mBJ run on TlIn3H4S4 (space group P1) finished: calculated minimum vertical band gap = 2.151 eV
r²SCAN run on CaGeIn4S8 (space group R3m) finished: N(E) within ~0.4 eV of E_F = 0.118 states/eV per atom
HSE12s run on MgTiPtIr (space group F-43m) finished: lowest Γ-point phonon frequency excluding acoustic modes (imaginary reported as negative) = 113.2 cm^-1
r²SCAN run on Zn2AlBiO6 (space group R3) finished: volume = 10.8 A^3/atom
AM05 run on InSn (space group I4_1/amd) finished: calculated energy gap = 0.00 eV [expt.: InSn (phase not stated): band gap 0 eV (a metal, no gap)]
rSCAN run on K2H2S (space group I4/mmm) finished: calculated energy gap = 3.82 eV
PET-OMat-S+D3(BJ) (machine-learned potential) run on orthorhombic yttrium indium oxide, (010) biaxial strain, ε = +0.8% finished: volume = 13.1 A^3/atom [expt.: unstrained YInO3 (P63cm): volume 13.86 Å³/atom (diffraction)]
r2SCAN+D4+SOC run on K2AuBr2Cl2 (space group Cmmm), (001) biaxial strain, ε = -1.5% finished: volume = 30.2 A^3/atom
GGA-PBEsol run on ordered In0.4Al0.6Sb (space group R3m) finished: E_f = -0.09 eV atom⁻¹
rVV10 run on GeSb2S4 (space group R-3m), (0001) biaxial strain, ε = -3% finished: strain-induced change in total energy = 15.16 meV per atom, average in-plane stress (tensile positive) = -3.489 GPa
MACE-MPA-0 (machine-learned potential) run on ZrMo5Ge2 (space group P-4m2) finished: Hill-averaged shear modulus G_H = 91.11 GPa, Young's modulus E in the Hill approximation = 242.1 GPa, C11 = 418.3 GPa, C12 = 158.7 GPa, C13 = 152.2 GPa, C33 = 363.8 GPa
r²SCAN run on K2TlAsF6 (space group R3) (remark: doubtful: two programs disagree under PBEsol) finished: cell length c = 14.66 angstrom
r2SCAN+rVV10 run on PdTeSe (space group P2_1/c), ε_[010] = +0.8%, uniaxial finished: cell length a = 6.719 angstrom, b-axis length = 6.308 angstrom, cell length c = 6.410 angstrom, calculated density = 7.655 g/cc, mean nearest-neighbor separation = 2.556 angstrom, minimum first-shell distance around Se = 2.390 angstrom
rVV10 run on InAlSe2Te (space group Cm) finished: E_f = -0.45 eV atom⁻¹
LC-ωPBE run on Na4H2O2BrCl (space group Pm) finished: calculated energy gap = 10.33 eV
SevenNet-0 (machine-learned potential) run on Cs3AsO4 (cesium orthoarsenate) (space group P6_3) finished: bulk modulus = 10 GPa
GGA-PBEsol run on Ba2CrO4 (space group I4/mmm) finished: volume = 14.2 A^3/atom [expt.: Ba2CrO4 (Pna21): volume 16.76 Å³/atom (diffraction)]
r²SCAN run on In5P2As3 (space group Cm), at 1.5 GPa finished: lowest Γ-point phonon frequency excluding acoustic modes (imaginary reported as negative) = 49.93 cm^-1
PBEsol+D3(BJ) run on ordered Ba0.5Sr0.5In (space group P4/mmm) finished: N(E) within ~0.2 eV of E_F = 0.568 states/eV per atom, avg. Fermi velocity v_F = 5.736 10⁵ m/s
HSE run on SnGeTiO6 (space group P312) finished: volume = 10.4 A^3/atom
GGA-PBEsol run on rhombohedral aluminium carbide, ε_[1-100] = -4.5%, uniaxial finished: calculated minimum vertical band gap = 1.727 eV
LC-ωPBE run on Sr4Sb2O (space group I4mm) finished: calculated minimum vertical band gap = 5.982 eV
CAM-B3LYP run on Pb4Zn2S3Se3 (space group P3m1) finished: calculated minimum vertical band gap = 4.358 eV
GGA-PBEsol run on Al3P2As (space group P3m1), ε_[1-100] = +0.75%, uniaxial (remark: without LO-TO splitting) finished: maximum zone-center phonon frequency (no LO-TO splitting) = 433 cm^-1
HSE06+D3(BJ) run on NbTiPtSe6 (space group P3m1) finished: E_f = -0.86 eV atom⁻¹
r2SCAN+D4 run on SrAl2O4 (strontium aluminate) (space group C2), (010) biaxial strain, ε = -0.75% finished: average high-frequency dielectric constant = 2.759, isotropically averaged refractive index n(λ → ∞) = 1.661 [expt.: unstrained SrAl2O4 (P21): refractive index 1.663 (at 589 nm, greatest principal value)]
r²SCAN run on IrWO5 (space group I4mm) finished: E_f = -1.29 eV atom⁻¹
optB88-vdW run on CdSnAsSb (space group R3m) finished: volume = 32.5 A^3/atom
r2SCAN+D3(BJ)-ATM+SOC run on BaCaBeSb2 (space group Cmc21) finished: calculated energy gap = 0.27 eV
r²SCAN run on ScCoIr2B2 (space group Cccm), (010) biaxial strain, ε = +1% finished: cell length a = 5.236 angstrom, b-axis length = 9.177 angstrom, cell length c = 6.074 angstrom, calculated density = 11.61 g/cc, mean nearest-neighbor separation = 2.283 angstrom, minimum first-shell distance around Sc = 3.000 angstrom
PBEsol+DMFT run on Ti4CuInN2 (space group P-6m2) finished: max. long-lived d moment (PM state) = 0.114 μB, largest equal-time local magnetic moment of any d shell = 1.561 μB, quasiparticle mass enhancement 1/Z = 1.171
GGA-PBEsol run on Pb2SnSSe2 (space group P-3m1), (10-10) biaxial strain, ε = -1% finished: strain-induced change in total energy = 1.470 meV per atom, average in-plane stress (tensile positive) = -0.889 GPa